First-principles data

When Zr₃Pt in Pm3̄n is calculated with DFT (PBE), the atomic volume is 20.3 Å^3/atom.

When Pd₄Al₃Si in R3 is calculated with DFT (r2SCAN), the atomic volume is 14.2 Å^3/atom.

We ran DFT (r2SCAN) on Ce₃GeC in Pm3̄m and found that its atomic volume is 23.6 Å^3/atom.

We ran r2SCAN+U on FeTiO₄ in I4₁md and found that its atomic volume is 10.3 Å^3/atom.

We ran r2SCAN+U on CrV₄O₄F₂ in P2/m and found that its atomic volume is 11.4 Å^3/atom.

We ran r2SCAN+U on LiFe₂F₆ in C2/m and found that its atomic volume is 11.4 Å^3/atom. Experiment gives LiFe2F6 (P42nm) a volume of 11.34 Å³/atom (diffraction).

We ran DFT (r2SCAN) on ThFeNi₄ in F4̄3m and found that its atomic volume is 14.0 Å^3/atom.

When RbAgF₄ in I4/mcm is calculated with PBE0, the atomic volume is 19.3 Å^3/atom.